Simulation summary

compound	symmetry	system	method	remark	cell volume per atom [Å³/atom]	lab value
hexagonal lanthanum fluorosulfide (LaSF)	P-6m2, hexagonal	-	r²SCAN	-	19.8	LaSF (P4/nmm): volume 18.96 Å³/atom (diffraction)
hexagonal ZrPt<sub>6</sub>Si<sub>4</sub>	P-6m2, hexagonal	-	PBEsol	-	15.1	-
tungsten (W)	-	-	LDA	-	15.4	volume 15.85 Å³/atom (298 K, diffraction)
orthorhombic PbSn<sub>2</sub>Te<sub>3</sub>	Immm, orthorhombic	-	r²SCAN	-	33.2	-
cubic K<sub>4</sub>AuCl<sub>3</sub>	Pm-3m, cubic	-	PET-MAD-S 1.6 (machine-learned potential)	-	32.6	-
orthorhombic germanium dioxide (GeO<sub>2</sub>)	Ima2, orthorhombic	-	r2SCAN+SOC	-	19.2	GeO2 (P42/mnm): volume 9.22 Å³/atom (diffraction)
orthorhombic YFeAl<sub>2</sub>	Cmcm, orthorhombic	-	HSE12s	doubtful: the cell isn't fully relaxed	19.5	-
orthorhombic Ag<sub>3</sub>Zn<sub>2</sub>Al	Cmmm, orthorhombic	-	PBEsol	-	15.4	-
cubic Ti<sub>8</sub>CN	Fm-3m, cubic	-	PET-MAD-S 1.6 (machine-learned potential)	-	14.7	-
hexagonal IrC	P6<sub>3</sub>/mmc, hexagonal	-	HSE06	-	9.9	-
TaGaSCl4	C2	-	r2SCAN+rVV10	-	25.6	-
monoclinic Be<sub>2</sub>Sn<sub>2</sub>P<sub>3</sub>As	C2, monoclinic	(001)-plane biaxial strain: -1.2%	PBEsol	-	19.8	-
Cu2ZnSiSe2Te2	Fmm2	+1% uniaxial strain along [001]	HISS	-	23.9	-
tetragonal CuTlSe<sub>2</sub>	P-4m2, tetragonal	-	LDA	-	24.2	CuTlSe2 (I-42d): volume 24.81 Å³/atom (diffraction)
Ru5Ge	P2/m	-1% uniaxial strain along [010]	PBEsol	doubtful: it relaxed to a cell whose proportions differ from the given one's by over 8%	13.6	-
tetragonal BaPtZnAl<sub>2</sub>	I4mm, tetragonal	-	PBEsol	-	21.1	-